InGaPAs (Pmm2), -2.4% uniaxial strain along [001]
functional: vdW-DF-C09
E<sub>strained</sub> − E<sub>unstrained</sub>: 2.694 meV atom⁻¹
axial stress under uniaxial loading (tensile positive): -1.423 GPa

montroydite (HgO) (Pnma)
functional: r²SCAN+D3(BJ)+SOC
mean atomic volume: 16.3 A^3/atom
experiment: volume 16.07 Å³/atom (diffraction)

CaB<sub>2</sub>SiO<sub>6</sub> (R-3), +1% biaxial strain in the (11-20) plane
functional: HSE
calculated E<sub>g</sub> (direct): 7.933 eV

PbCdSn<sub>2</sub>Sb<sub>4</sub> (I-4), +1.6% biaxial strain in the (001) plane
functional: r²SCAN
unit-cell parameter a: 6.926 Å
lattice parameter c: 12.74 Å
ρ: 5.672 g/cm^3
nearest-neighbor distance averaged over all atoms: 2.884 Å
smallest first-neighbour distance of cadmium: 2.891 Å
longest Cd bond length in the first coordination shell: 2.891 Å